First-principles data

## Bi₂F₂OS [Pmc2₁]
r²SCAN results
calculated band gap: 2.84 eV

## Cd₅Se₄Te [I-4], (100) face, 4.9 Å film
HSE results
calculated band gap: 2.28 eV
experimental value: CdSe0.8Te0.2 (alloy, P63mc): band gap 1.56 eV (film, optical absorption)